Simulation summary

Cd3B2Sn3C2 [P-6m2] by PET-OMAD-S (machine-learned potential) → isotropic shear modulus μ (Hill approximation) 31.86 GPa, Young's modulus (Voigt–Reuss–Hill average) 85.16 GPa, elastic stiffness coefficient c11 144.5 GPa, elastic stiffness coefficient c12 74.86 GPa, elastic stiffness coefficient c13 54.48 GPa, elastic stiffness coefficient c33 129.4 GPa
orthorhombic Si₃GeO₈ [Pmmm], +1.5% uniaxial strain along [100] by DFT-PBEsol → directionally averaged hole effective mass (harmonic mean) 1.223 m₀, elastic strain energy 2.964 meV atom⁻¹, uniaxial stress (tension positive) 7.826 GPa
NbMnIrNi [Pmm2], -0.5% uniaxial strain along [100] by DFT-PBEsol → net magnetization 0.00 μ_B/atom
trigonal YGa₂Al₃N₆ [P3m1] by DFT (LDA) → directionally averaged hole effective mass (harmonic mean) 0.898 m₀
Sb2Se2Te [R3m], -1% biaxial strain in the (0001) plane by PBE+D3 → volume 28.5 Å³ per atom; vs measured: unstrained Sb2Se2Te (R3m): volume = 28.79 Å³/atom (diffraction)
triclinic ScGaGeSiO₇ [P1], -3% biaxial strain in the (001) plane by DFT-r2SCAN → d_max from Ga to its first coordination shell 2.033 Å, strain perpendicular to the (001) plane 2.648 %
R-phase bismuth iron oxide, -1% uniaxial strain along [1-100] by DFT-PBEsol → cell length a 5.513 Å, cell length c 13.66 Å, crystallographic density Dx 8.601 g cm⁻³, mean NN distance 2.007 Å, shortest Bi–X distance (X in the first shell) 2.299 Å, d_max from Bi to its first coordination shell 2.455 Å; vs measured: unstrained BiFeO3 (R3c): density = 8.38 g/cm³ (bulk); unstrained BiFeO3 (R3c): a = 5.579, c = 13.869 Å (298 K, diffraction)
cubic MgCdNi₄O₈ [F4̄3m] by CHGNet 0.3.0 (machine-learned potential) → volume 11.1 Å³ per atom
Mn3PtTe4 [C2/m], no spin by DFT-PBEsol → DOS within ~0.4 eV of EF 1.157 states/eV per atom
hexagonal NbMoN₂ [P6₃/mmc] by MACE-MPA-0 (machine-learned potential) → elastic stiffness coefficient c44 147.6 GPa
Mg4HfSnO8 [P2/m] by DFT-PBEsol → theoretical Eg (direct) 3.521 eV
tetragonal HfZrGeSiS₈ [I4̄] by DFT-PBE (remark: doubtful: the gap is so narrow that the bands may be inverted) → CBM effective mass 0.32 m₀
Cu2SeTe [P-6m2] by PET-OMat-S (machine-learned potential) → volume 19.0 Å³ per atom
monoclinic GeSi₂N₄ [Pm], -1% uniaxial strain along [001] by SevenNet-0+D3(BJ) (machine-learned potential) → elastic strain energy 0.874 meV atom⁻¹, uniaxial stress (tension positive) -2.479 GPa
rhombohedral Ga₃AlO₆ [R3], -0.8% biaxial strain in the (0001) plane by DFT-r2SCAN → CBM effective mass 0.30 m₀
trigonal Mg₄GeSiO₈ [P3m1] by DFT-r2SCAN → theoretical Eg (direct) 4.744 eV